First-principles data

rubidium niobate (P4mm) | PET-MAD-S 1.6 (machine-learned potential) | min. optical phonon freq. at Γ (imag. as negative): 110.4 cm-1
anatase hafnium oxide | DFT (PBE) | volume per atom: 14 Å³/atom [observed: HfO2 (P21/c): volume = 11.53 Å³/atom (diffraction)]
Mg4 Pb1 Se5 (Imm2), using the PbCd4Se5 cell parameters | vdW-DF2 (remark: doubtful) | m_h* (harmonic average over directions): 3.210 mₑ
zirconium titanate (Cmmm), uniaxial strain ε = -0.75% along [001] | hybrid DFT (HSE06) | calculated E_g: 3.6 eV [observed: unstrained ZrTiO4 (alloy, Pbcn): band gap = 3.65 eV (diffuse reflectance at room temperature)]
bismuth tellurochloride (P6_3mc), +0.8% equibiaxial strain in (0001) | PBE0 | calculated E_g: 2.3 eV [observed: BiTeCl (P63mc): band gap = 0.77 eV (an absorption edge that doping may raise slightly, at 5 K, by infrared transmission, on thin flakes)]
O8 Si3 Ti1 (Cmmm), -0.8% equibiaxial strain in (100) | PET-OMAD-S (machine-learned potential) | energy difference ΔE with respect to the unstrained lattice: 2.274 meV/atom | direction-averaged in-plane stress σ_ip (positive for tension): -5.476 GPa
N3 W2 Zr1 (P-3m1) | PET-OMAD-S (machine-learned potential) | min. optical phonon freq. at Γ (imag. as negative): 101.3 cm-1
Ge2 Mg1 O5 Sn1 (P3m1) | LDA+U (remark: doubtful) | electronic DOS in a window of about ±0.2 eV centered on the Fermi energy: 0.069 states/eV per atom
O6 Sn1 Sr2 Ti1 (P4/mmm) | r²SCANh | calculated direct gap E_g,dir: 3.615 eV
Fe1 S1 Se1 Zn1 (Cm) | MACE-MPA-0 (machine-learned potential) (remark: doubtful) | bulk modulus B_0: 53 GPa
half-Heusler yttrium platinum bismuthide | PET-OMat-S (machine-learned potential) | volume per atom: 26 Å³/atom
BaCaPb2O6 (P4/mmm) | DFT (r2SCAN) (remark: doubtful: it includes the strain energy of another functional's geometry) | ΔE_f: -1.8 eV per atom
Ge1 Mo2 Si5 V1 (Cm) | DFT (PBEsol) | electronic DOS in a window of about ±0.2 eV centered on the Fermi energy: 0.347 states/eV per atom
S4 Se4 Ta1 W3 (P3m1) | PBE+D3(BJ) | a-axis lattice constant: 3.254 Å | lattice constant c: 24.73 Å | crystal density: 8.614 g/cm3 | mean NN distance: 2.475 Å | shortest Ta–neighbor distance in the first coordination shell: 2.455 Å | longest center-to-vertex distance in the Ta coordination polyhedron: 2.457 Å
Sc4CdPb (P-6m2) | SevenNet-0 (machine-learned potential) | volume per atom: 24 Å³/atom
As6 Ga8 P1 Sb1 (Pmm2), biaxially strained by +2% in the (001) plane, cell otherwise fixed | GFN1-xTB (tight binding) | energy difference ΔE with respect to the unstrained lattice: 7.391 meV/atom | direction-averaged in-plane stress σ_ip (positive for tension): 2.317 GPa